{"formula": "AgCuPS4", "sg": "I-4", "case": "+1.5% biaxial strain in the (001) plane", "xc": "SCAN+rVV10", "remark": "doubtful: the average over energy may be far from the value at the Fermi level itself, and can even change the other way", "density of states within about 0.2 eV of the Fermi level [states/eV per atom]": 0.607}
{"formula": "Hg2ZnSb2", "sg": "P3m1", "xc": "TM", "remark": "doubtful: the cell isn't fully relaxed", "density of states within about 0.2 eV of the Fermi level [states/eV per atom]": 0.371}
{"formula": "C8H26Al2N4", "sg": "P-1", "case": "under 4.5 GPa pressure", "xc": "r²SCAN+D3(BJ)", "longest distance from Al to its first shell of neighbours [Å]": 1.571, "change in volume [%]": -18.72}
{"formula": "ScSn2TaO6", "sg": "Fm-3m", "xc": "LDA", "theoretical smallest direct gap [eV]": 1.787}
{"formula": "Fe6GaSi", "sg": "P-6m2", "xc": "N12", "volume [Å³ per atom]": 11.3}
{"formula": "LaIrSbO6", "sg": "P312", "case": "(0001) in-plane biaxial strain of -4.5%, no out-of-plane cell relaxation", "xc": "vdW-DF2", "net magnetic moment [μB per atom]": 0.11}
{"formula": "YCo3", "sg": "R-3m", "xc": "r2SCAN", "lattice constant a [Å]": 5.033, "lattice constant c [Å]": 24.04, "density [g/cm³]": 7.530, "mean distance to the nearest neighbour [Å]": 2.501, "experimental value": "a = 5.02, c = 24.4 Å (diffraction)"}
{"formula": "C5H8NO3PTe", "sg": "P21/c", "xc": "r²SCAN+D4", "remark": "doubtful: it includes the strain energy of another functional's geometry", "formation energy [eV per atom]": -0.54}
{"formula": "monogermane", "sg": "C2/c", "case": "under 2 GPa pressure", "xc": "r²SCAN-L", "theoretical band gap [eV]": 5.19}
{"formula": "V2Pt3", "sg": "Immm", "case": "ε_biax = +3% in the (100) plane", "xc": "MACE-MPA-0 (machine-learned potential)", "energy relative to the unstrained cell [meV/atom]": 35.44, "mean in-plane stress, positive in tension [GPa]": 12.43}
{"formula": "Pb7STe6", "sg": "R-3m", "case": "under 8 GPa pressure", "xc": "GFN1-xTB (tight binding)", "volume [Å³ per atom]": 27.0}
{"formula": "RbLaV2O6", "sg": "Fm-3m", "xc": "r2SCAN", "volume [Å³ per atom]": 11.5}
{"formula": "Zr2MoSn2Se10", "sg": "P3m1", "xc": "HSE06", "density of states within about 0.4 eV of the Fermi level [states/eV per atom]": 0.125}
{"formula": "Co5Al", "sg": "P-62m", "case": "ε_biax = +2% in the (0001) plane", "xc": "PBEsol", "net magnetic moment [μB per atom]": 1.14}
{"formula": "AuTaCl6", "sg": "R-3", "xc": "SevenNet-0 (machine-learned potential)", "formation energy [eV per atom]": -1.03}
{"formula": "NbOBrI2", "sg": "C2/m", "case": "under 1 GPa pressure", "xc": "MS2", "theoretical band gap [eV]": 0.87}
{"formula": "Sc4BiSe3", "sg": "I4/mmm", "xc": "PBEsol", "remark": "without LO-TO splitting", "highest zone-center phonon frequency [cm⁻¹]": 284}
{"formula": "TaNbI6Br2", "sg": "C2", "case": "under uniaxial strain of +1.5% in the [010] direction", "xc": "HSE06+D3", "mean electron effective mass [electron masses]": 1.85}
{"formula": "Hf3Zr3PtSb2", "sg": "P-62m", "case": "ε_biax = +1% in the (0001) plane", "xc": "HSE06", "theoretical band gap [eV]": 0.00}
{"formula": "ZnAl2SiN4", "sg": "Pm", "xc": "r2SCAN", "density [g/cm³]": 4.066, "mean distance to the nearest neighbour [Å]": 1.809, "lattice constant a [Å]": 4.986, "lattice constant b [Å]": 3.053, "lattice constant c [Å]": 5.458, "β of the conventional cell [°]": 90.28}
{"formula": "Sr2Pd4As3", "sg": "I-4m2", "xc": "r2SCAN", "volume [Å³ per atom]": 20.9}
{"formula": "Cu2NiSn", "sg": "R3m", "case": "under 10 GPa pressure", "xc": "r2SCAN", "change in volume [%]": -5.769}
{"formula": "CsTlTaCl6", "sg": "P3m1", "case": "+1.5% biaxial strain in the (0001) plane", "xc": "r2SCAN", "volume [Å³ per atom]": 29.8}
{"formula": "Ta2TiSi3C6", "sg": "P3m1", "xc": "PET-OMat-S (machine-learned potential)", "remark": "without LO-TO splitting", "highest zone-center phonon frequency [cm⁻¹]": 758}
{"formula": "CaIrO3-type aluminum(III) oxide", "case": "under 6 GPa pressure", "xc": "r2SCAN", "volume [Å³ per atom]": 7.9, "experimental value": "Al2O3 (R-3c) at ambient pressure: volume = 8.53 Å³/atom (diffraction)"}
{"formula": "Ba3Sn2O7", "sg": "Cmmm", "xc": "mBEEF", "hole mass (harmonic mean over directions) [m_e]": 1.531}
{"formula": "C2H6Zn", "sg": "P21/c", "xc": "rVV10", "formation energy [eV per atom]": -0.10}
{"formula": "MgNi2Ga", "sg": "P4/mmm", "xc": "MACE-MPA-0 (machine-learned potential)", "energy relative to the Fm-3m order [meV/atom]": 20.32}
{"formula": "Ta5C3As2", "sg": "R-3m", "xc": "PET-OMat-S (machine-learned potential)", "volume [Å³ per atom]": 13.7}
{"formula": "Rb3TcO4", "sg": "I-42m", "case": "under uniaxial strain of -1% in the [100] direction", "xc": "HLE17", "mean electron effective mass [electron masses]": 2.76}
{"formula": "CuCNSe", "sg": "P63mc", "xc": "SevenNet-0 (machine-learned potential)", "remark": "without LO-TO splitting", "highest zone-center phonon frequency [cm⁻¹]": 2146}
{"formula": "InCuFe2Te4", "sg": "I-42m", "xc": "MACE-MPA-0 (machine-learned potential)", "lowest optical phonon at the zone centre (negative if imaginary) [cm⁻¹]": 58.13}